DFT results

Pb2CGe (P63mc), +3.6% uniaxial strain along [1-100], other dimensions held by MACE-MPA-0 (machine-learned potential) => total energy per atom referenced to zero strain 7.119 meV atom⁻¹, uniaxial stress (+ tensile, − compressive) 2.495 GPa
ordered Ge₀.₂₅Si₀.₇₅ (P3m1), (0001) biaxial strain, ε = +2.4% by GW (G0W0@PBE) => theoretical direct band gap 0.738 eV
Cd2 S3 Te2 Zn3 (R3m) by CHGNet 0.3.0+D3(BJ) (machine-learned potential) => V/N 24.9 Å^3/atom
Mg2ZnO3 (P-3m1), -2.4% biaxial strain in the (0001) plane by r2SCAN meta-GGA => unit cell dimension a 2.920 Å, cell length c 14.79 Å, ρ_calc 4.928 g/cm^3, average nearest-neighbor distance ⟨d_NN⟩ 2.079 Å, shortest O–neighbor distance in the first coordination shell 2.068 Å, longest O bond length in the first coordination shell 2.115 Å
L12 Cu₃Au (Pm3̄m) by DFT-LDA => density of electronic states g(E) within roughly 0.2 eV on either side of the Fermi level 0.272 states/eV per atom, avg. Fermi velocity v_F 9.025 10⁵ m/s
BiTaO₄ (bismuth tantalate) (Cmmm) by GW (G0W0@PBE) => theoretical energy gap 2.65 eV [experimental value: BiTaO4 (P-1): band gap 2.77 eV (powder, UV-visible diffuse reflectance)]
Br2 Cl1 I1 In2 Tl2 (P4mm), uniaxial [110] strain of -3.6% by DFT (PBE) => average Poisson strain 0.898 %
ordered W₀.₇₅Mo₀.₂₅Se₂ (P6̄m2), (0001) biaxial strain, ε = +1% by DFT (PBEsol) => reciprocal of the direction-averaged inverse hole effective mass 0.809 m₀
Br10 K3 O1 Re2 (I4/mmm), uniaxial [001] strain of -1% by DFT (PBEsol) (remark: doubtful: the average over energy may be far from the value at the Fermi level itself, and can even change the other way) => density of electronic states g(E) within roughly 0.4 eV on either side of the Fermi level 0.335 states/eV per atom, spin polarization near E_F -39.53 %
Al2 O6 Si1 Zn1 (P3̄m1) by r2SCAN+D4 => m_e* 0.45 m₀
Ca4Bi2O (I4/mmm), +3% uniaxial strain along [001] by LAK => theoretical energy gap 1.04 eV
In4NPAs2 (P-42m) by DFT (PBEsol) => ρ_calc 5.696 g/cm^3, average nearest-neighbor distance ⟨d_NN⟩ 2.373 Å, unit cell dimension a 5.748 Å, cell length c 5.772 Å, average distance from the In site to its first coordination shell 2.245 Å
3R-tungsten disulfide, (0001) biaxial strain, ε = -2.25% by DFT-LDA => theoretical direct band gap 2.245 eV [experimental value: unstrained WS2 (3R, R3m): smallest direct gap 2.06 eV (77 K, A exciton transition energy, exciton binding not added)]
Au3Pb (Fm-3m) by r2SCAN meta-GGA (remark: without LO-TO splitting) => ω_max(Γ) 88 cm-1
Au1 Cu1 O2 (R3̄m), external pressure of 2 GPa by DFT (PBE) => V/N 12.1 Å^3/atom
NbCr (Cmmm) by DFT (PBEsol) => ρ_calc 8.358 g/cm^3, average nearest-neighbor distance ⟨d_NN⟩ 2.592 Å, unit cell dimension a 3.096 Å, length of lattice vector b 4.472 Å, cell length c 4.158 Å, average distance from the Cr site to its 14 nearest neighbors 2.832 Å
YNiAl (P-62m) by LAK => V/N 18.7 Å^3/atom
O4 Sb4 Se1 Te1 (C2/m) by DFT (PBE) => average distance from the Sb site to its 4 nearest neighbors 2.318 Å
HfW2ZrN2 (P4mm) by DFT-LDA => density of electronic states g(E) within roughly 0.2 eV on either side of the Fermi level 0.697 states/eV per atom
Co1 Ni2 Si6 (P3̄m1) by SevenNet-0 (machine-learned potential) => V/N 13.2 Å^3/atom
Ge5 Si1 (I4̄m2) by Tersoff (force field) => minimum optical phonon frequency ω_min at the Γ point (imaginary modes negative) 128.5 cm-1
Hf2 Se8 Ti1 Zr1 (P3̄m1), (0001)-plane biaxial strain: +2.4%, cell clamped out of plane by r2SCAN+D3(BJ) => total energy per atom referenced to zero strain 12.07 meV atom⁻¹, average in-plane stress (tensile positive) 3.252 GPa
As2 In7 P5 (R3m), (0001) biaxial strain, ε = +1% by DFT (PBE) => unit cell dimension a 4.303 Å, cell length c 72.64 Å, ρ_calc 4.740 g/cm^3, average nearest-neighbor distance ⟨d_NN⟩ 2.602 Å, shortest As–neighbor distance in the first coordination shell 2.653 Å, longest As bond length in the first coordination shell 2.676 Å
Al1 In2 P2 Sb1 (I4̄m2), (001) biaxial strain, ε = -0.75% by DFT (PBE) => V/N 27.0 Å^3/atom